compound  symmetry  theory  remark  result  measured
ZnHg<sub>2</sub>S<sub>2</sub>Se  #156  Stillinger-Weber (force field)  -  G<sub>H</sub> 25.69 GPa; isotropic Young's modulus in the Voigt–Reuss–Hill (VRH) scheme 68.63 GPa; elastic constant C<sub>11</sub> 105.5 GPa; elastic constant C<sub>12</sub> 52.97 GPa; elastic constant C<sub>13</sub> 48.98 GPa; elastic constant C<sub>33</sub> 113.7 GPa  -
Al<sub>2</sub>GaNAs<sub>2</sub>  #44  PET-OMAD-S (machine-learned potential)  -  G<sub>H</sub> 49.06 GPa; isotropic Young's modulus in the Voigt–Reuss–Hill (VRH) scheme 123.8 GPa; Poisson's ratio (Voigt–Reuss–Hill average) 0.261; polycrystalline longitudinal sound velocity 5.877 km/s; polycrystalline shear wave velocity 3.340 km/s; Debye temperature (elastic) 421.1 K  -
Si<sub>3</sub>As<sub>3</sub>N  #176  PBEsol  -  G<sub>H</sub> 32.24 GPa; isotropic Young's modulus in the Voigt–Reuss–Hill (VRH) scheme 84.12 GPa; elastic constant C<sub>11</sub> 110.2 GPa; elastic constant C<sub>12</sub> 48.34 GPa; elastic constant C<sub>13</sub> 53.49 GPa  -
SnPb2GeSe4  P4/mmm  r²SCAN  -  G<sub>H</sub> 32.62 GPa; isotropic Young's modulus in the Voigt–Reuss–Hill (VRH) scheme 81.29 GPa; Γ-point frequency of the computational cell's topmost phonon branch 107.2 1/cm; Poisson's ratio (Voigt–Reuss–Hill average) 0.246; polycrystalline longitudinal sound velocity 3.722 km/s; polycrystalline shear wave velocity 2.161 km/s  -
NbTaHfC<sub>3</sub>  #44  PET-OMat-S (machine-learned potential)  -  G<sub>H</sub> 180.5 GPa; isotropic Young's modulus in the Voigt–Reuss–Hill (VRH) scheme 444.5 GPa; Poisson's ratio (Voigt–Reuss–Hill average) 0.232; polycrystalline longitudinal sound velocity 6.682 km/s; polycrystalline shear wave velocity 3.949 km/s; Debye temperature (elastic) 574.0 K  -
Pb<sub>2</sub>Cs<sub>2</sub>BrCl<sub>5</sub>  #139  PET-MAD-S 1.6+D3(BJ) (machine-learned potential)  -  G<sub>H</sub> 10.05 GPa; isotropic Young's modulus in the Voigt–Reuss–Hill (VRH) scheme 26.52 GPa; Γ-point frequency of the computational cell's topmost phonon branch 270.6 1/cm  -
AlVC2  R3m  PET-MAD-S 1.6+D3(BJ) (machine-learned potential)  -  G<sub>H</sub> 66.92 GPa; isotropic Young's modulus in the Voigt–Reuss–Hill (VRH) scheme 177.9 GPa; elastic constant C<sub>11</sub> 292.8 GPa; elastic constant C<sub>12</sub> 138.5 GPa; elastic constant C<sub>13</sub> 107.9 GPa; elastic constant C<sub>33</sub> 274.4 GPa  -
Al<sub>3</sub>GaN<sub>3</sub>P  #156  MACE-MPA-0 (machine-learned potential)  -  G<sub>H</sub> 70.97 GPa; isotropic Young's modulus in the Voigt–Reuss–Hill (VRH) scheme 182.5 GPa; elastic constant C<sub>11</sub> 229.7 GPa; elastic constant C<sub>12</sub> 89.77 GPa; elastic constant C<sub>13</sub> 91.54 GPa; elastic constant C<sub>33</sub> 275.3 GPa  -
Ge<sub>3</sub>Si<sub>3</sub>N<sub>8</sub>  #166  PBEsol  -  G<sub>H</sub> 205.1 GPa; isotropic Young's modulus in the Voigt–Reuss–Hill (VRH) scheme 490.0 GPa; elastic constant C<sub>11</sub> 583.9 GPa; elastic constant C<sub>12</sub> 129.2 GPa  -
Al5P3As2  R3m  PET-OMat-S+D3(BJ) (machine-learned potential)  -  G<sub>H</sub> 43.77 GPa; isotropic Young's modulus in the Voigt–Reuss–Hill (VRH) scheme 111.5 GPa; elastic constant C<sub>11</sub> 149.2 GPa; elastic constant C<sub>12</sub> 53.21 GPa; elastic constant C<sub>13</sub> 43.27 GPa; elastic constant C<sub>33</sub> 160.3 GPa  -
Ca2SnP2Cl2  Pm  LDA  -  G<sub>H</sub> 14.13 GPa; isotropic Young's modulus in the Voigt–Reuss–Hill (VRH) scheme 37.49 GPa  -
Nb6AlIn  Pm-3  SevenNet-0 (machine-learned potential)  -  G<sub>H</sub> 48.64 GPa; isotropic Young's modulus in the Voigt–Reuss–Hill (VRH) scheme 132.0 GPa; Γ-point frequency of the computational cell's topmost phonon branch 243.8 1/cm; Poisson's ratio (Voigt–Reuss–Hill average) 0.357; polycrystalline longitudinal sound velocity 5.273 km/s; polycrystalline shear wave velocity 2.485 km/s  -
Fe5PtNi4  P2/m  MACE-MPA-0 (machine-learned potential)  -  G<sub>H</sub> 82.11 GPa; isotropic Young's modulus in the Voigt–Reuss–Hill (VRH) scheme 214.4 GPa  -
Zr2GeSiO8  I-4  SevenNet-l3i5 (machine-learned potential)  -  G<sub>H</sub> 81.51 GPa; isotropic Young's modulus in the Voigt–Reuss–Hill (VRH) scheme 217.1 GPa; elastic constant C<sub>11</sub> 360.9 GPa; elastic constant C<sub>12</sub> 178.6 GPa; elastic constant C<sub>13</sub> 145.2 GPa; elastic constant C<sub>33</sub> 294.3 GPa  -
Sn<sub>2</sub>Si<sub>6</sub>GeC<sub>7</sub>  #44  MACE-MPA-0 (machine-learned potential)  -  G<sub>H</sub> 62.33 GPa; isotropic Young's modulus in the Voigt–Reuss–Hill (VRH) scheme 162.1 GPa; Γ-point frequency of the computational cell's topmost phonon branch 698.9 1/cm; formation energy referenced to the Amm2 phases of SnSi<sub>3</sub>Ge<sub>4</sub> and SnSi<sub>3</sub>C<sub>4</sub> 252.0 meV per atom  -
Si  -  GFN1-xTB (tight binding)  -  G<sub>H</sub> 47.00 GPa; isotropic Young's modulus in the Voigt–Reuss–Hill (VRH) scheme 118.8 GPa; elastic constant C<sub>11</sub> 129.3 GPa; elastic constant C<sub>12</sub> 61.38 GPa; elastic constant C<sub>44</sub> 58.43 GPa  shear modulus = 66.7 GPa (298 K, Voigt-Reuss-Hill average), Young's modulus = 163 GPa (single crystal, listed for {111} crack plane), C11 = 165.7 GPa (cubic, single crystal), C12 = 65 GPa (298 K), C44 = 79.6 GPa (single crystal, 298 K, adiabatic)
InAs  -  PBE+D3(BJ)  doubtful  G<sub>H</sub> 12.30 GPa; isotropic Young's modulus in the Voigt–Reuss–Hill (VRH) scheme 34.30 GPa; elastic constant C<sub>11</sub> 69.42 GPa; elastic constant C<sub>12</sub> 46.22 GPa; elastic constant C<sub>44</sub> 12.80 GPa; Poisson's ratio (Voigt–Reuss–Hill average) 0.394  shear modulus = 30.5 GPa (isotropic average), Young's modulus = 74 GPa, C11 = 83.29 GPa (single crystal, 293 K), C12 = 45.3 GPa (single crystal, 300 K), C44 = 39.6 GPa, Poisson's ratio = 0.28 (polycrystal)
Be<sub>3</sub>MgO<sub>4</sub>  #8  PBE  -  G<sub>H</sub> 83.54 GPa; isotropic Young's modulus in the Voigt–Reuss–Hill (VRH) scheme 215.4 GPa; Γ-point frequency of the computational cell's topmost phonon branch 855.8 1/cm; formation energy referenced to the P63mc phases of BeO and MgO 134.8 meV per atom; Poisson's ratio (Voigt–Reuss–Hill average) 0.289; polycrystalline longitudinal sound velocity 9.872 km/s  -
GaIn<sub>3</sub>N<sub>4</sub>  #215  PBE  -  G<sub>H</sub> 60.47 GPa; isotropic Young's modulus in the Voigt–Reuss–Hill (VRH) scheme 157.3 GPa; formation energy referenced to the F-43m phases of InN and GaN 30.71 meV per atom; Poisson's ratio (Voigt–Reuss–Hill average) 0.301; calculated Vickers hardness (empirical relation) 9.131 GPa; polycrystalline longitudinal sound velocity 5.694 km/s  -
HgZnTe<sub>2</sub>  #115  PBEsol+D3(BJ)-ATM  -  G<sub>H</sub> 17.90 GPa; isotropic Young's modulus in the Voigt–Reuss–Hill (VRH) scheme 48.06 GPa; formation energy referenced to the F-43m phases of HgTe and ZnTe 11.47 meV per atom; Poisson's ratio (Voigt–Reuss–Hill average) 0.343; polycrystalline longitudinal sound velocity 3.221 km/s; polycrystalline shear wave velocity 1.576 km/s  -
SnSi<sub>2</sub>Ge<sub>3</sub>  #156  PBEsol  -  G<sub>H</sub> 43.17 GPa; isotropic Young's modulus in the Voigt–Reuss–Hill (VRH) scheme 107.0 GPa; elastic constant C<sub>11</sub> 128.8 GPa; elastic constant C<sub>12</sub> 40.65 GPa; elastic constant C<sub>13</sub> 33.12 GPa; elastic constant C<sub>33</sub> 145.9 GPa  -
In2SeS  R3m  PET-MAD-S 1.6+D3(BJ) (machine-learned potential)  -  G<sub>H</sub> 16.65 GPa; isotropic Young's modulus in the Voigt–Reuss–Hill (VRH) scheme 42.51 GPa; elastic constant C<sub>11</sub> 75.41 GPa; elastic constant C<sub>12</sub> 26.77 GPa; elastic constant C<sub>13</sub> 14.10 GPa; elastic constant C<sub>33</sub> 41.19 GPa  -
Ti<sub>2</sub>HfN<sub>3</sub>  #10  MACE-MPA-0 (machine-learned potential)  -  G<sub>H</sub> 142.8 GPa; isotropic Young's modulus in the Voigt–Reuss–Hill (VRH) scheme 361.2 GPa; Poisson's ratio (Voigt–Reuss–Hill average) 0.265  -
Na<sub>2</sub>ClF  #123  PBE  -  G<sub>H</sub> 18.46 GPa; isotropic Young's modulus in the Voigt–Reuss–Hill (VRH) scheme 45.96 GPa; formation energy referenced to the Fm-3m phases of NaF and NaCl 120.9 meV per atom; Poisson's ratio (Voigt–Reuss–Hill average) 0.245; polycrystalline longitudinal sound velocity 4.952 km/s; polycrystalline shear wave velocity 2.879 km/s  -
VNbTa<sub>4</sub>N<sub>6</sub>  #174  PET-OMAD-S (machine-learned potential)  -  G<sub>H</sub> 170.8 GPa; isotropic Young's modulus in the Voigt–Reuss–Hill (VRH) scheme 427.8 GPa; elastic constant C<sub>11</sub> 477.4 GPa; elastic constant C<sub>12</sub> 213.4 GPa; elastic constant C<sub>13</sub> 147.6 GPa; elastic constant C<sub>33</sub> 624.8 GPa  -
Hg<sub>2</sub>TeSe  #115  PBEsol  doubtful  G<sub>H</sub> 11.86 GPa; isotropic Young's modulus in the Voigt–Reuss–Hill (VRH) scheme 32.79 GPa; Poisson's ratio (Voigt–Reuss–Hill average) 0.382; polycrystalline longitudinal sound velocity 2.794 km/s; polycrystalline shear wave velocity 1.222 km/s; Debye temperature (elastic) 129.7 K  -
Cd2Zn2SiGeS8  C2/m  PBE  -  G<sub>H</sub> 23.47 GPa; isotropic Young's modulus in the Voigt–Reuss–Hill (VRH) scheme 63.36 GPa; Γ-point frequency of the computational cell's topmost phonon branch 393.3 1/cm; formation energy referenced to the Imma phases of CdZnGeS<sub>4</sub> and CdZnSiS<sub>4</sub> 0.160 meV per atom; Poisson's ratio (Voigt–Reuss–Hill average) 0.350; polycrystalline longitudinal sound velocity 4.948 km/s  -
In<sub>4</sub>Au  #12  PET-OMat-S (machine-learned potential)  -  G<sub>H</sub> 7.40 GPa; isotropic Young's modulus in the Voigt–Reuss–Hill (VRH) scheme 20.79 GPa; Poisson's ratio (Voigt–Reuss–Hill average) 0.405; polycrystalline longitudinal sound velocity 2.361 km/s; polycrystalline shear wave velocity 0.944 km/s; Debye temperature (elastic) 107.1 K  -
Cu<sub>2</sub>AuAsS<sub>4</sub>  #111  PET-OMat-S (machine-learned potential)  -  G<sub>H</sub> 19.41 GPa; isotropic Young's modulus in the Voigt–Reuss–Hill (VRH) scheme 53.32 GPa; elastic constant C<sub>11</sub> 87.84 GPa; elastic constant C<sub>12</sub> 63.87 GPa; elastic constant C<sub>13</sub> 61.42 GPa; elastic constant C<sub>33</sub> 83.46 GPa  -
ZrHfN<sub>2</sub>  #12  PET-OMAD-S (machine-learned potential)  -  G<sub>H</sub> 142.4 GPa; isotropic Young's modulus in the Voigt–Reuss–Hill (VRH) scheme 359.9 GPa; Poisson's ratio (Voigt–Reuss–Hill average) 0.263; polycrystalline longitudinal sound velocity 6.443 km/s; polycrystalline shear wave velocity 3.651 km/s; Debye temperature (elastic) 534.5 K  -
cubic perovskite CaSnO3  Pm-3m  r²SCAN  -  G<sub>H</sub> 95.96 GPa; isotropic Young's modulus in the Voigt–Reuss–Hill (VRH) scheme 242.9 GPa; elastic constant C<sub>11</sub> 342.1 GPa; elastic constant C<sub>12</sub> 88.11 GPa; elastic constant C<sub>44</sub> 79.47 GPa; Poisson's ratio (Voigt–Reuss–Hill average) 0.266  CaSnO3 (Pnma): shear modulus = 88 GPa (powder, ultrasonic interferometry)
Ge<sub>5</sub>C<sub>3</sub>  #215  GFN1-xTB (tight binding)  -  G<sub>H</sub> 69.00 GPa; isotropic Young's modulus in the Voigt–Reuss–Hill (VRH) scheme 173.8 GPa; Γ-point frequency of the computational cell's topmost phonon branch 513.4 1/cm; ΔH<sub>mix</sub> from the Fd-3m end members C and Ge 1015 meV per atom; Poisson's ratio (Voigt–Reuss–Hill average) 0.260; calculated Vickers hardness (empirical relation) 10.42 GPa  -